Al2AsP [R3m], +2.4% biaxial strain in the (0001) plane by PBE+D3(BJ) => V/N 22.3 Å³ per atom
niobium monoxide [Pm-3m], +1% biaxial strain in the (001) plane by DFT (r2SCAN) => V/N 12.7 Å³ per atom [expt.: unstrained NbO (Pm-3m): volume = 12.44 Å³/atom (diffraction)]
gallium(III) arsenide by DFT (PBE) => V/N 23.7 Å³ per atom [expt.: volume = 22.59 Å³/atom (diffraction)]
WC-type niobium mononitride, +2.25% biaxial strain in the (0001) plane by DFT (PBEsol) => V/N 11.0 Å³ per atom [expt.: unstrained NbN (P-6m2): volume = 10.44 Å³/atom (diffraction)]
H2O2Pb [Cm] by MACE-MPA-0 (machine-learned potential) => V/N 12.8 Å³ per atom
Co2GeSi [P21], +2.4% uniaxial strain along [001] by DFT (r2SCAN) => V/N 11.4 Å³ per atom
Pb4SSe3 [Pmmm] by SCAN => V/N 28.4 Å³ per atom
CaGaN2Sc [R3m] by DFT (PBEsol) => V/N 13.9 Å³ per atom
AsIn2P [P-4m2], +1.2% biaxial strain in the (001) plane by DFT (PBEsol) => V/N 27.0 Å³ per atom
ZrSiSe4 [P-4m2] by PET-OMat-S (machine-learned potential) => V/N 23.6 Å³ per atom
GePt4Si [P-6m2] by r2SCAN+rVV10 => V/N 15.1 Å³ per atom
Se2TaTe2Ti [P-6m2] by rev-vdW-DF2 => V/N 24.4 Å³ per atom
CrN3Ti2 [C2/c] by MACE-MPA-0 (machine-learned potential) => V/N 9.1 Å³ per atom
GeSTh [I4/mmm] by DFT (PBEsol) => V/N 21.7 Å³ per atom [expt.: volume = 22.18 Å³/atom (diffraction)]
Cd4S2SeTe [R3m], +1% biaxial strain in the (0001) plane by PET-OMat-S (machine-learned potential) => V/N 29.8 Å³ per atom
N8Si3Zr3 [C2], at 4 GPa by DFT (r2SCAN) => V/N 11.6 Å³ per atom
WMo3S3Se5 [P3m1], -3.6% biaxial strain in the (0001) plane by GFN1-xTB (tight binding) (remark: doubtful: it relaxed to a cell whose proportions differ from the given one's by over 8%) => V/N 17.7 Å³ per atom
Mo3N8W5 [C2/m], -1.2% uniaxial strain along [001] by TPSS => V/N 10.0 Å³ per atom
Ga3AlAs4 [Amm2] by DFT (r2SCAN) => V/N 22.9 Å³ per atom
GaAlNP [Cm], +0.8% biaxial strain in the (001) plane by DFT (r2SCAN) => V/N 15.2 Å³ per atom
HfO6Pb2Sn [R3m] by DFT (PBE) => V/N 14.5 Å³ per atom
AlBiO3 [R-3c], at 2.5 GPa by PET-OMAD-S (machine-learned potential) => V/N 10.6 Å³ per atom
In2AlSb3 [P3m1] by DFT (PBE) => V/N 34.7 Å³ per atom
GeHgIr4Mn2 [R-3m], +3% biaxial strain in the (0001) plane by DFT (r2SCAN) => V/N 15.3 Å³ per atom
Ta3Ge2Si [P-3m1] by PET-OMAD-S (machine-learned potential) => V/N 17.3 Å³ per atom
AlInSb2 [P-4m2], at 8 GPa by DFT-LDA => V/N 27.4 Å³ per atom
AlN [P63/mmc] by DFT-LDA => V/N 14.8 Å³ per atom [expt.: AlN (P63mc): volume = 10.43 Å³/atom (diffraction)]
Cd3Mg2Se4Te [Cm] by PET-OMat-S (machine-learned potential) => V/N 30.0 Å³ per atom
4H-zinc sulphide, started as P63mc (form 2) by PET-OMat-S (machine-learned potential) => V/N 20.2 Å³ per atom [expt.: volume = 19.81 Å³/atom (4-layer polytype, diffraction)]
SrCaRu2O6 [I-42m], -3% uniaxial strain along [110] by DFT (PBEsol) => V/N 11.4 Å³ per atom
Al4GaP5 [Imm2], at 1.5 GPa by SCAN => V/N 20.1 Å³ per atom
Au2In [I4/mmm] by DFT (r2SCAN) => V/N 19.4 Å³ per atom